formula & symmetry & system & experiment & method & remark & volume [Å³ per atom] \\
\hline
PbPdF$_{6}$ & No. 148 & ε$_{biax}$ = -2% in the (0001) plane & - & DFT (r2SCAN) & doubtful: two programs disagree under PBEsol & 15 \\
zinc hexafluorostannate & No. 148 & ε$_{biax}$ = -3% in the (0001) plane & unstrained ZnSnF6 (R-3): volume 13.55 Å³/atom (diffraction) & DFT-PBEsol & - & 13 \\
MnCrTa$_{2}$ & No. 123 & - & - & DFT (r2SCAN) & - & 14 \\
ScYGe$_{2}$O$_{7}$ & No. 5 & - & - & r²SCAN+rVV10 & - & 13 \\
Ti$_{2}$HfN$_{2}$ & No. 71 & - & - & HISS & - & 12 \\
Ag$_{2}$PdNiO$_{4}$ & No. 10 & ε$_{biax}$ = -1% in the (001) plane & - & PBE0 & - & 12 \\
In$_{4}$LaCa & No. 44 & ε_[100] = -1%, uniaxial & - & DFT-PBEsol & - & 27 \\
orthorhombic silicon(IV) sulfide & - & - & volume 24.96 Å³/atom (diffraction) & MACE-MPA-0+D3(BJ) (machine-learned potential) & - & 24 \\
RuPdSrGe$_{2}$ & No. 119 & - & - & DFT-PBEsol & - & 19 \\
Zn$_{4}$CdSe$_{4}$Te & No. 44 & - & - & Stillinger-Weber (force field) & - & 25 \\
RuNbTa$_{2}$ & No. 225 & - & - & DFT (r2SCAN) & - & 17 \\
Tl$_{2}$Na$_{3}$Br$_{5}$ & No. 12 & - & - & DFT-PBEsol & - & 30 \\
Sb$_{2}$GeTe$_{4}$ & No. 12 & - & - & MACE-MPA-0 (machine-learned potential) & - & 33 \\
Ca$_{6}$SiGeO$_{2}$ & No. 44 & - & - & DFT (LDA) & - & 20 \\
Sn$_{2}$GePb$_{5}$ & No. 6 & ε$_{biax}$ = +3% in the (001) plane & - & hybrid DFT (HSE06) & - & 39 \\
PtSnHfSe$_{6}$ & No. 146 & - & - & r²SCAN+D3(BJ) & - & 25 \\